Formula; Space group; Case; Functional; Remark; Result; experimental value
RuNbO4; Cmmm; +2.4% biaxial strain in the (001) plane; DFT-LDA; -; total magnetic moment per atom 0.1 μB/atom; -
Se₂Te₆Ti₃W; P3m1; -; DFT-LDA; doubtful: it includes the strain energy of another functional's geometry; E_f -0.6 eV/atom; -
BiCuLi₂; Fm3̄m; at p = 4 GPa; GGA-PBEsol; -; average volume per atom 15 Å3/atom; -
In2PF; P4/nmm; -; SevenNet-l3i5 (machine-learned potential); -; E_f -0.9 eV/atom; -
KI; -; sheet, on the lattice of TlI; GGA-PBEsol; without LO-TO splitting; highest Γ-point phonon frequency 118 cm-1; -
CuPt-ordered InP₀.₅As₀.₅; R3m; -; PET-OMAD-S (machine-learned potential); -; lowest zone-center optical phonon frequency (negative if imaginary) 47.37 cm-1; -
Ga₄N₃P; P4̄3m; -; MACE-MPA-0 (machine-learned potential); -; "empirically predicted hardness H_V 7.826 GPa; polycrystalline longitudinal sound velocity 5.559 km/s; polycrystalline shear wave velocity 3.131 km/s; elastic Debye temperature θ_D 432.2 K"; -
SbScSeTe₂; -; 2D sheet, both in-plane lattice constants changed by -1.2%; PET-OMAD-S (machine-learned potential); without LO-TO splitting; highest Γ-point phonon frequency 246 cm-1; -
BaCaO₆Ti₂; P4/mmm; (110)-plane biaxial strain: +2.4%; PET-OMat-S (machine-learned potential); -; "total energy per atom referenced to zero strain 14.33 meV/atom; ⟨σ_∥⟩ (tension positive) 7.402 GPa"; -
O₄PtRu; Cmmm; -; SevenNet-l3i5 (machine-learned potential); -; E_f -0.8 eV/atom; -
C15 LaNi2; Fd-3m; -1% biaxial strain in the (110) plane; GGA-PBE; -; theoretical energy band gap 0.0 eV; unstrained LaNi2 (phase not stated): band gap 0 eV (a metal, no gap)
Al₂GaInP₄; P3m1; -; GGA-PBEsol; -; average volume per atom 22 Å3/atom; -
C₃Si₂Ta; P3m1; under biaxial strain of -2.4% in the (0001) plane, other dimensions fixed; rSCAN; -; density of states within about 0.4 eV of the Fermi energy 0.198 states/eV per atom; -
Na2NiO2; Immm; +3% uniaxial strain along [100]; GGA-PBEsol; -; average volume per atom 12 Å3/atom; unstrained Na2NiO2 (Cmc21): volume 11.84 Å³/atom (diffraction)
Co₆Ge₂MgSi₄; P3m1; (0001)-plane biaxial strain: -1%; GGA-PBEsol; -; average volume per atom 12 Å3/atom; -
Ca₂O₆TiV; P4/mmm; -; PET-OMat-S (machine-learned potential); -; lowest zone-center optical phonon frequency (negative if imaginary) -96.28 cm-1; -
B2 TiRh; Pm-3m; -; DFT-LDA; -; average volume per atom 14 Å3/atom; TiRh (P4/mmm): volume 14.60 Å³/atom (diffraction)
Ge3C2; Imm2; -; rev-vdW-DF2; -; average volume per atom 14 Å3/atom; -
AgGaSeTe; P3m1; -; PET-MAD-S 1.6 (machine-learned potential); -; "single-crystal elastic constant C44 6.77 GPa; Poisson's ratio (Voigt–Reuss–Hill average) 0.386; polycrystalline longitudinal sound velocity 3.260 km/s; polycrystalline shear wave velocity 1.406 km/s; elastic Debye temperature θ_D 155.2 K"; -
C₂GeRe₆Sn; P4/mmm; -; GGA-PBE; -; density of states within about 0.2 eV of the Fermi energy 0.964 states/eV per atom; -
NbP; P6̄m2; (101̄0)-plane biaxial strain: -1.5%; SCAN; -; average volume per atom 16 Å3/atom; -
Br₄PbSn; P2/m; shear strain of +5.4% between the [010] and [001] directions; HSE06@PBE; -; theoretical energy band gap 2.7 eV; -
C₂SiTi; P3m1; (0001)-plane biaxial strain: +0.75%; GGA-PBEsol; -; "m_h* (harmonic average over directions) 0.339 m_0; total energy per atom referenced to zero strain 1.108 meV/atom; ⟨σ_∥⟩ (tension positive) 2.067 GPa"; -
LuO₃Sc; R3m; [0001] axis strained uniaxially by +3%; PET-OMat-S (machine-learned potential); -; average volume per atom 13 Å3/atom; -